Calculated properties

Q: What does DFT-r2SCAN give for tetragonal HgPbSe₂ in P-4m2, tetragonal?
A: The heat of formation is -0.32 eV per atom.

Q: What does DFT-HSE06 give for orthorhombic Na₃PTe₄ in Pmn2₁, orthorhombic?
A: The V/N is 33.4 Å3/atom.

Task: estimate the r2SCANh result for orthorhombic KCO₂H in Cmcm, orthorhombic (+2% (100) biaxial strain) (remark: doubtful: the result may owe much to the strain of another method's geometry).
Answer: photon energy at which the absorption coefficient reaches 10 μm⁻¹ 7.033 eV

Q: What does DFT-r2SCAN give for hexagonal BaSrNH in P6₃mc, hexagonal (in the BaCaNH lattice)?
A: The mean nearest-neighbour distance is 2.437 Å and the mean distance d_avg of the 5 nearest atoms from the Sr site is 2.466 Å.

Task: estimate the DFT-PBEsol result for tetragonal TaV₅Rh₂ in P-4m2, tetragonal (+2% (001) biaxial strain) (remark: doubtful: the average over energy may be far from the value at the Fermi level itself, and can even change the other way).
Answer: DOS within ~0.2 eV of EF 0.834 states/eV per atom

Task: estimate the PBEsol+DMFT result for tetragonal Fe₂CoAlC in P4/mmm, tetragonal (at a pressure of 1.5 GPa).
Answer: largest long-lived d-shell local moment in the paramagnetic state 0.633 Bohr magnetons, largest instantaneous d-shell moment m_inst 1.808 Bohr magnetons and effective mass enhancement 1.866

Task: estimate the DFT-r2SCAN result for monoclinic Na₄Cr₃NiO₈ in P2/m, monoclinic.
Answer: magnetic moment 0.62 μB/atom

Q: What does AM05 give for trigonal Cd₃Zn₅S₄Se₄ in P3m1, trigonal (remark: doubtful: it includes the strain energy of another functional's geometry)?
A: The heat of formation is -0.60 eV per atom.

Task: estimate the SOGGA11 result for tetragonal CsAu₂P in I4₁/amd, tetragonal (remark: doubtful: it includes the strain energy of another functional's geometry).
Answer: heat of formation -0.32 eV per atom

Task: estimate the HSE06@PBE result for rhombohedral CsSe₃Cl in R3m, rhombohedral.
Answer: theoretical band gap 2.13 eV

Q: What does DFT-PBEsol give for β-silver gallium oxide (remark: doubtful: the gap is so narrow that the bands may be inverted)?
A: The directionally averaged hole effective mass (harmonic mean) is 6.346 mₑ.

Q: What does DFT-PBEsol give for monoclinic La₃Sc₃P₂As₃Sb in Cm, monoclinic?
A: The V/N is 24.5 Å3/atom.

Q: What does MACE-MPA-0 (machine-learned potential) give for orthorhombic MnCoSi in Pnma, orthorhombic?
A: The V/N is 12.0 Å3/atom.
Measurements on it find a volume of 12.34 Å³/atom (diffraction).

Task: estimate the DFT-r2SCAN result for rhombohedral ordered Al₀.₅Ga₁.₅O₃ in R3, rhombohedral (+3% biaxial strain parallel to (0001), zero out-of-plane strain).
Answer: directionally averaged hole effective mass (harmonic mean) 1.650 mₑ, E_strained − E_unstrained 29.65 meV atom⁻¹ and average in-plane stress (tensile positive) 16.07 GPa

Task: estimate the DFT-HSE06 result for tetragonal LaCoGe in P4/nmm, tetragonal (ferromagnetic (110) planes stacked antiferromagnetically).
Answer: magnetic moment 0.00 μB/atom

Q: What does DFT-PBEsol give for Mg3Sc2Co2 in C2/m?
A: The heat of formation is -0.11 eV per atom.